DFT results

Crystal & Space group & Theory & Voigt–Reuss–Hill shear modulus [GPa] & E$_{Hill}$ [GPa] & Elastic tensor component C$_{11}$ [GPa] & Elastic tensor component C$_{12}$ [GPa] & Elastic tensor component C$_{44}$ [GPa] & Hill-averaged Poisson ratio & experimental value \\
\hline
cubic SrRuO$_3$ & #221 & MACE-MPA-0 (machine-learned potential) & 58.30 & 157.0 & 238.6 & 136.5 & 63.68 & 0.346 & SrRuO3 (Pnma): shear modulus = 60.1 GPa (sound velocities), Young's modulus = 161 GPa (sound velocities), Poisson's ratio = 0.343 (polycrystal, 97% dense, ultrasonic pulse-echo) \\